With DFT (PBEsol), we obtain for beta-tridymite silicon(IV) oxide (ε_[0001] = -0.8%, uniaxial) (remark: without LO-TO splitting) a maximum zone-center phonon frequency (no LO-TO splitting) of 1263 cm-1. Experimentally, unstrained SiO2 (P42/mnm) has a highest zone-centre phonon of 966.2 cm⁻¹ (Raman).
With GFN1-xTB (tight binding), we obtain for trigonal SnSi4C5 in P3m1 ((11-20)-plane biaxial strain: +0.5%) (remark: without LO-TO splitting) a maximum zone-center phonon frequency (no LO-TO splitting) of 852 cm-1.
Calculations on tetragonal HfZrSe4 in I-4m2 (+3% axial strain along [001] at fixed cross-section) with PET-OMat-S+D3(BJ) (machine-learned potential) (remark: without LO-TO splitting) yield a maximum zone-center phonon frequency (no LO-TO splitting) of 206 cm-1.
With DFT (PBE), we obtain for anatase (titanium(IV) oxide) ((001)-plane biaxial strain: +1.5%) (remark: without LO-TO splitting) a maximum zone-center phonon frequency (no LO-TO splitting) of 568 cm-1. In experiments on unstrained TiO2 (anatase, I41/amd), the highest zone-centre phonon is 639 cm⁻¹ (powder, Raman).